When the (010) surface of Ag2MnCr2S6 [C2/m] (15.4 Å film) is calculated with PET-OMat-S (machine-learned potential), the surface energy γ is 0.49 J/m^2. When Cr at the Mn position (Cr(Mn)) (next to 4 Al and 8 Mn) in Mn2FeAl [P4mm] (1/16 substitution) is calculated with r²SCAN (remark: doubtful), the ΔE_sub is 0.42 eV. We ran PET-OMat-S (machine-learned potential) on TiCo2Si [Fm-3m] and found that its ΔHf is -0.68 eV per atom. Measurements on it find a formation enthalpy of -0.636 eV per atom (give or take 0.018, at 298 K, by direct synthesis calorimetry). When La4BiSbAsTe [P-1] is calculated with PBEsol, the ΔHf is -1.39 eV per atom. When a neutral Al interstitial in In2AlTe4 [I-42m] (28-atom cell) is calculated with optB86b-vdW, the N(E) within ~0.4 eV of EF is 0.209 states/eV per atom. We ran r²SCAN on Hf substituting for V in NbVO5 [Pnma] (1 in 4) (remark: doubtful) and found that its ΔE_sub is 0.46 eV. When Zr3Ir2RhAl3 [P-62m] is calculated with MACE-MPA-0 (machine-learned potential), the c44 is 92.36 GPa, the νH is 0.368, the longitudinal sound velocity vl (polycrystalline) is 4.970 km s⁻¹, the transverse wave speed cT in a polycrystalline solid is 2.268 km s⁻¹ and the Debye temperature (elastic) is 293.8 K. We ran HSEsol on the (010) surface of InAl2P2As [Cm] (film 10.0 angstroms in thickness) and found that its calculated E_gap is 1.70 eV. When RbCo2Se2 [I4/mmm] is calculated with PBEsol, the magnetic moment is 0.35 μB per atom. When S at the O position (S(O)) in ordered K0.25Li0.75TaO3 [Im-3] (1/24 substitution) is calculated with PBEsol, the unit cell dimension a is 7.704 Å, the ⟨d⟩ from the doped site to its 3 NNs is 2.319 Å and the ΔV_atom/V_atom is 3.781 %. When Li at the Mg position (Li(Mg)) in Mg2RuH4 [Cmcm] (1/16 substitution) is calculated with rev-vdW-DF2 (remark: doubtful: it includes the strain energy of another functional's geometry), the ΔE_sub is 0.73 eV. We ran HSE06 on the (11-20) surface of ordered W0.25Mo0.75Ru [P-6m2] (film 6.9 angstroms in thickness) and found that its calculated E_gap is 0.00 eV. We ran HSE06 on B at the Si position (B(Si)) in chalcopyrite ZnSiP2 (1/8 substitution) and found that its calculated widest gap in the density of states around EF is 1.922 eV and its calculated energy gap between occupied and unoccupied states is 0.000 eV. Experiment gives ZnSiP2 (chalcopyrite, I-42d) a band gap of 2.1 eV (earlier experiments on single crystals). When Cd2PbGeP4 [I-4] is calculated with LDA, the average volume per atom is 23.7 A^3/atom. We ran PBEsol on the (001) surface of V2MoGe6 [C222] (film 6.6 angstroms in thickness) and found that its surface energy γ is 1.72 J/m^2. When the (010) surface of MgCdTe2 [C2/m] (8.4 Å film) is calculated with HSE06, the calculated E_gap is 0.87 eV. We ran PBEsol on Sc2Ge [P4/nmm] and found that its N(E) within ~0.2 eV of EF is 0.804 states/eV per atom. We ran HSE06 on In2MnTeO8 [Cmmm] and found that its largest on-site spin moment is 2.780 μ_B. We ran PBEsol on a neutral vacancy on the Al sublattice (V(Al)) (next to 5 Al and 7 Ti) in Ti4NbAl5 [Cm] (periodic cell with 30 atoms) and found that its N(E) within ~0.4 eV of EF is 0.861 states/eV per atom. We ran HSE06 on ordered BaCuCrTe0.5S2.5 [Pm] (remark: doubtful: it includes the strain energy of another functional's geometry) and found that its ΔHf is -1.20 eV per atom. We ran r²SCAN+D3(BJ) on a sheet of BiSbTe3 [Pmn21] (1 layer) and found that its conduction band minimum below the vacuum level is 4.09 eV. We ran BLYP on Te at the I position (Te(I)) in ordered NaBr0.25I0.75 [Pm-3m] (1/12 substitution) and found that its total spin magnetic moment of the cell is 0.997 μ_B and its largest on-site spin moment is 0.392 μ_B. We ran rev-vdW-DF2 on As substituting for Te (next to 4 Cd) in PbCd3Se2Te2 [Cm] (1 in 8) (remark: doubtful: it includes the strain energy of another functional's geometry) and found that its ΔE_sub is 1.38 eV. When PdNi2InSb [P3m1] is calculated with r²SCAN, the N(E) within ~0.2 eV of EF is 0.518 states/eV per atom. When the (11-20) surface of InGeGaTe3 [P3m1] (film 6.3 angstroms in thickness) is calculated with WC (remark: doubtful: the gap is so narrow that the bands may be crossed or inverted), the calculated lowest direct bandgap is 0.335 eV. When a sheet of WMo2SSe5 [Cm] (2 layers) is calculated with LDA, the directionally averaged hole effective mass (harmonic mean) is 1.540 mₑ. We ran HSEsol on a sheet of AcFBrI [R3m] (3 layers) and found that its effective mass of electrons is 0.51 mₑ. We ran r²SCAN on the (311) surface of Fe3Ge [Pm-3m] (film 4.3 angstroms in thickness) (remark: doubtful: the cells may differ in a second way, such as a distortion that only some of them made, so their differences needn't come from the stated change) and found that its N(E) within ~0.2 eV of EF is 0.581 states/eV per atom, its spin polarisation near the Fermi level is -42.15 % and its largest on-site spin moment is 2.977 μ_B. When ordered In0.75Al0.25As0.75Sb0.25 [Pm] is calculated with TASK, the calculated widest gap in the density of states around EF is 0.784 eV and the calculated energy gap between occupied and unoccupied states is 0.784 eV. When Ga at the Pt position (Ga(Pt)) in Sc4PtAu2Zn [R-3m] (1/4 substitution) is calculated with SevenNet-0 (machine-learned potential), the ΔE_sub is 1.32 eV. When Se at the Te position (Se(Te)) in Nb3Te [Pm-3n] (1/8 substitution) is calculated with r²SCAN, the N(E) within ~0.4 eV of EF is 0.492 states/eV per atom. We ran r²SCAN+SOC on Sn at the In position (Sn(In)) in ordered Mg2.5Zn0.5In [C2/m] (1/8 substitution) (remark: doubtful: it includes the strain energy of another functional's geometry) and found that its ΔE_sub is 0.10 eV.